Computed values

Crystal  Symmetry  System  Method  Remark  Result  experiment
Al3Cu2Rh  P4/mmm, tetragonal  (101) surface, 11.4-Å-thick slab  PBEsol  -  work function 4.41 eV  -
Mg15Sb  P-6m2, hexagonal  -  r2SCAN  -  density of states within about 0.4 eV of the Fermi level 0.374 states/eV per atom  -
AgBC4N4  P-43m, cubic  Pd atom occupying an Ag lattice site (Pd_Ag), 1/4 substitution  r2SCAN  -  net spin moment of the cell 1 μB; largest spin moment on one atom 0.770 μB  -
InLu3S2O4  P1, triclinic  -  r2SCAN  -  mean distance from S to its 4 nearest neighbours 2.661 Å  -
HgAsP  R3m, rhombohedral  -  PBEsol  -  lowest optical phonon at the zone centre (negative if imaginary) 21.89 cm⁻¹  -
Ga2La2Mg  P4/mbm, tetragonal  Zn atom occupying a Ga lattice site (Zn_Ga), 1/12 substitution  HSE06  -  substitution energy 0.69 eV  -
SnMnTl2Cl6  R-3, rhombohedral  -  LDA  not the ground state  largest spin moment on one atom 4.399 μB  -
AmRbO2F2  R-3m, rhombohedral  (11-20) surface, 8.5-Å-thick slab  PBEsol  -  magnetic moment 0.67 μB per atom  -
ZnZr2C  Cmcm, orthorhombic  (001) surface, 6.8-Å-thick slab  r2SCAN  -  work function 3.84 eV  -
In2S2Se  C2/c, monoclinic  Pb atom occupying an In lattice site (Pb_In), 1/12 substitution  SOGGA  -  calculated gap between filled and empty levels 0.000 eV  -
At2Br  C2, monoclinic  free-standing 2D crystal, thickness of 3 layers  rVV10  -  electron affinity 5.26 eV  -
NaAsS2  C2/c  -  r2SCAN  -  calculated band gap 1.54 eV  NaAsS2 (P21/c): band gap 2.23 eV
RbK2I3  P-3m1  neutral Rb-on-K antisite, 24-atom cell  HISS  -  calculated widest gap near the Fermi level 5.291 eV; calculated gap between filled and empty levels 5.291 eV  -
Sn2S3  -  neutral Sn antisite on the S site (Sn_S) (3-fold site) in a sheet, 30-atom cell, S-rich growth conditions  TPSS  doubtful: it includes the strain energy of another functional's geometry  formation energy 2.91 eV  -
Ag2Ca3Ge4  C2/m, monoclinic  (010) surface, 4.4-Å-thick slab  r2SCAN  -  density of states within about 0.2 eV of the Fermi level 0.543 states/eV per atom  -
MoTa2S5Se  Cm, monoclinic  -  r2SCAN+D3(BJ)  -  formation energy -1.14 eV per atom  -